First-principles data

With LDA, we obtain for AgCu8 [R-3] (remark: doubtful: it includes the strain energy of another functional's geometry) an enthalpy of formation of 0.08 eV atom⁻¹.
With HSE, we obtain for Ti3Co3IrAl [C2221] a calculated band-gap energy of 0.00 eV.
Calculations on Ti3Sn [Pm-3m] ((110) plane strained biaxially by -2.4%) with LDA yield a mean density of states in a window of roughly ±0.2 eV centred on EF of 1.429 states/eV per atom, an E(ε) − E(0) of 14.98 meV/atom and a mean in-plane stress (negative in compression) of -5.966 GPa.
With GGA-PBEsol, we obtain for SnCd4Se2Te3 [R3m] (at the lattice parameters of SnGe4Se2Te3) an avg. NN distance rNN of 2.899 Å and a mean distance between the cadmium site and the 6 closest atoms of 2.909 Å.
With r2SCAN+rVV10, we obtain for Ta3WTi2C6 [P-3m1] (+1% axial strain along [11-20] at fixed cross-section) a mean density of states in a window of roughly ±0.4 eV centred on EF of 0.317 states/eV per atom, an E(ε) − E(0) of 1.988 meV/atom and a stress along the uniaxial loading direction (positive for tension) of 5.826 GPa.
With MACE-MPA-0 (machine-learned potential), we obtain for Pb3SnCd2Se6 [P-3m1] a G_Hill of 16.38 GPa, an isotropic Young's modulus in the Voigt–Reuss–Hill (VRH) scheme of 44.15 GPa, a second-order elastic constant C11 of 68.00 GPa, a second-order elastic constant C12 of 39.93 GPa, a second-order elastic constant C13 of 37.90 GPa and a second-order elastic constant C33 of 68.94 GPa.
Calculations on tetragonal TiRh ((001) plane strained biaxially by +2%) with r2SCAN+rVV10 yield an average volume per atom of 14.8 Å³ per atom. In experiments on unstrained TiRh (P4/mmm), the volume is 14.60 Å³/atom (diffraction).
Calculations on RbNa2Bi [Pmmn] with HSE12s yield a calculated lowest direct band-gap energy E_dir of 0.320 eV.
With SOGGA11-X, we obtain for barium azide (BaN6) [P21/m] a calculated lowest direct band-gap energy E_dir of 6.845 eV.
Calculations on post-perovskite magnesium metasilicate (-3% equibiaxial strain in (001), other strain components zero) with rigid-ion Morse (force field) yield an E(ε) − E(0) of 28.31 meV/atom and a mean in-plane stress (negative in compression) of -18.92 GPa.
With SevenNet-0 (machine-learned potential), we obtain for Li2SnGeSe4 [Cm] (remark: doubtful: it relaxed to a cell whose proportions differ from the given one's by over 8%; without LO-TO splitting) a highest Γ-point phonon frequency of 287 cm^-1.
With BEEF-vdW, we obtain for HfCoPdIn [P42/mmc] (remark: doubtful) a magnetic moment of 0.18 μ_B/atom.
Calculations on AuPbAs [P213] with SOGGA yield a calculated band-gap energy of 0.00 eV.
With PET-OMat-S (machine-learned potential), we obtain for TiNi5 [Cmmm] an enthalpy of formation of -0.30 eV atom⁻¹.
Calculations on Sc3Cu2Cd [P4/mmm] with PET-OMAD-S (machine-learned potential) (remark: without LO-TO splitting) yield a highest Γ-point phonon frequency of 228 cm^-1.
With GGA-PBEsol, we obtain for SrFeHgGa2 [P4/mmm] (remark: not the ground state; doubtful) a mean density of states in a window of roughly ±0.2 eV centred on EF of 0.457 states/eV per atom.